Simulation summary

[DFT-r2SCAN] ordered In0.2Al0.8P0.2As0.8 (R3m), Ge_As defect (site 3 of 4), site fraction 1/16: cell length a = 4.037 angstrom, unit-cell parameter c = 49.90 angstrom, average of the 4 shortest interatomic distances from the doping site = 2.452 angstrom, volume change per atom = 0.179 %
[DFT-r2SCAN] Ru3PtPd2Si3 (Pm): cell length a = 6.095 angstrom, length of lattice vector b = 3.771 angstrom, unit-cell parameter c = 6.165 angstrom
[DFT-r2SCAN] InGaS3 (P61), vanadium incorporated on the Ga sublattice, site fraction 1/6: cell length a = 6.791 angstrom, unit-cell parameter c = 18.06 angstrom, average of the 4 shortest interatomic distances from the doping site = 2.297 angstrom, volume change per atom = 0.491 %
[DFT-r2SCAN] LaCoNi (P-6m2), Au_Co defect, site fraction 1/8: cell length a = 4.009 angstrom, unit-cell parameter c = 4.135 angstrom, average of the 3 shortest interatomic distances from the doping site = 2.472 angstrom, volume change per atom = 2.623 %
[DFT-r2SCAN] NiSiSe (Pca21): cell length a = 5.680 angstrom, length of lattice vector b = 5.755 angstrom, unit-cell parameter c = 5.645 angstrom, mass density = 5.966 g/cm³, ⟨d_NN⟩ = 2.327 angstrom, closest atom–atom distance = 2.304 angstrom
[DFT-r2SCAN] Sr2IrAuC (P4/mmm), Si_C defect, site fraction 1/6: cell length a = 5.560 angstrom, unit-cell parameter c = 3.929 angstrom, average of the 2 shortest interatomic distances from the doping site = 2.264 angstrom, volume change per atom = 5.132 %
[DFT-r2SCAN] ZnIn2SiO6 (R-3), Sn_Si defect, site fraction 1/4: cell length a = 5.330 angstrom, unit-cell parameter c = 13.31 angstrom, average of the 6 shortest interatomic distances from the doping site = 2.029 angstrom, volume change per atom = 4.899 %
[DFT-r2SCAN] AuSb3Se3 (P21/m), Si substituting for Sb (next to 2 Au and 3 Se), 1 in 12: cell length a = 8.094 angstrom, length of lattice vector b = 3.961 angstrom, unit-cell parameter c = 11.48 angstrom, average of the 5 shortest interatomic distances from the doping site = 2.520 angstrom, volume change per atom = -1.224 %
[DFT-PBEsol] W4Ni3 (P1): cell length a = 2.639 angstrom, length of lattice vector b = 5.979 angstrom, unit-cell parameter c = 6.626 angstrom
[DFT-HSE06] Ca2GeS4 (Fddd): cell length a = 7.577 angstrom, length of lattice vector b = 12.25 angstrom, unit-cell parameter c = 15.14 angstrom, mass density = 2.658 g/cm³, ⟨d_NN⟩ = 2.384 angstrom, average bond length from Ca to its 6 closest atoms = 2.877 angstrom; vs observed: Ca2GeS4 (orthorhombic, Pnma): density = 2.66 g/cm³ (calculated from X-ray cell)
[DFT-r2SCAN] α-Mg2C3, Ga_Mg defect, site fraction 1/12: cell length a = 5.276 angstrom, length of lattice vector b = 6.367 angstrom, unit-cell parameter c = 3.677 angstrom, average of the 5 shortest interatomic distances from the doping site = 2.200 angstrom, volume change per atom = -0.999 %
[DFT-PBEsol] MgPb3S4 (C2/m): cell length a = 6.973 angstrom, length of lattice vector b = 4.033 angstrom, unit-cell parameter c = 26.95 angstrom
[DFT-r2SCAN] CdSe (Pmmn), S substituting for Se (site 1 of 2), 1 in 12: cell length a = 4.331 angstrom, length of lattice vector b = 13.42 angstrom, unit-cell parameter c = 6.384 angstrom, average of the 4 shortest interatomic distances from the doping site = 2.546 angstrom, volume change per atom = -1.544 %
[DFT-PBEsol] MnN (I4/mmm): cell length a = 2.903 angstrom, unit-cell parameter c = 4.039 angstrom; vs observed: a = 2.994, c = 4.175 Å (synchrotron powder X-ray diffraction)
[DFT-r2SCAN] HfPd2Cu (P4/mmm): cell length a = 3.347 angstrom, unit-cell parameter c = 5.584 angstrom, mass density = 12.07 g/cm³, ⟨d_NN⟩ = 2.707 angstrom, closest atom–atom distance = 2.665 angstrom
[DFT-r2SCAN] HfIn2 (P4/mmm): cell length a = 3.107 angstrom, unit-cell parameter c = 7.292 angstrom
[DFT-r2SCAN] InGaPAs (P2221): cell length a = 5.767 angstrom, length of lattice vector b = 5.818 angstrom, unit-cell parameter c = 5.762 angstrom
[DFT-r2SCAN] TiNb3Co8 (P3m1), Sn substituting for Nb (next to 12 Co and 4 Nb), 1 in 9 (remark: doubtful): cell length a = 4.787 angstrom, unit-cell parameter c = 7.795 angstrom, average of the 16 shortest interatomic distances from the doping site = 2.854 angstrom, volume change per atom = 0.223 %
[DFT-HSE06] CaGeO3 perovskite (Pnma), P_O defect (4-fold site), site fraction 1/24: cell length a = 5.360 angstrom, length of lattice vector b = 7.568 angstrom, unit-cell parameter c = 5.354 angstrom, average of the 2 shortest interatomic distances from the doping site = 2.214 angstrom, volume change per atom = 5.135 %
[DFT-r2SCAN] CoNi2Te2 (Ibam): cell length a = 5.990 angstrom, length of lattice vector b = 10.44 angstrom, unit-cell parameter c = 5.178 angstrom, mass density = 8.852 g/cm³, ⟨d_NN⟩ = 2.467 angstrom, closest atom–atom distance = 2.458 angstrom
[DFT-r2SCAN] La2S2Po (P-3m1), Sb_Po defect, site fraction 1/6: cell length a = 4.751 angstrom, unit-cell parameter c = 7.999 angstrom, average of the 6 shortest interatomic distances from the doping site = 3.480 angstrom, volume change per atom = -0.124 %
[DFT-r2SCAN] Mn5Ir (P-62m), Ni_Mn defect (next to 2 Ir and 10 Mn), site fraction 1/30: cell length a = 4.379 angstrom, unit-cell parameter c = 3.997 angstrom, average of the 12 shortest interatomic distances from the doping site = 2.507 angstrom, volume change per atom = -0.018 %
[DFT-PBEsol] CuZr2Sb3 (P-4m2), Sn_Sb defect (8-fold site), site fraction 1/12: cell length a = 3.878 angstrom, unit-cell parameter c = 8.570 angstrom, average of the 8 shortest interatomic distances from the doping site = 2.865 angstrom, volume change per atom = 0.205 %
[DFT-r2SCAN] Rh2Al5 (P63/mmc), Zn_Rh defect (12-fold site), site fraction 1/8: cell length a = 7.934 angstrom, unit-cell parameter c = 7.819 angstrom, average of the 12 shortest interatomic distances from the doping site = 2.730 angstrom, volume change per atom = 0.780 %